Calculated properties

Compound	Space group	Case	Functional	Remark	Result	experiment
AlB2-type ZrB2	-	-1% uniaxial strain parallel to [1-100]	DFT-HSE06	-	computed bandgap energy 0.0 eV	-
Ni4Pd4Fe	C2/m	-1% isotropic strain within the (100) plane	DFT-r2SCAN	-	volume per atom 13 A^3/atom	-
SnFe3	Pm-3n	-	r2SCAN+rVV10	-	N(E) within ~0.2 eV of EF 0.364 states/eV per atom; spin polarization near EF -38.31 %; maximum local spin moment 2.824 μB	SnFe3 (P63/mmc): ordered moment = 2.2 μB (for Fe, saturation magnetisation)
Al2Ga4N5As	Cm	-	BLYP	doubtful: it includes the strain energy of another functional's geometry	ΔEf -0.6 eV atom⁻¹	-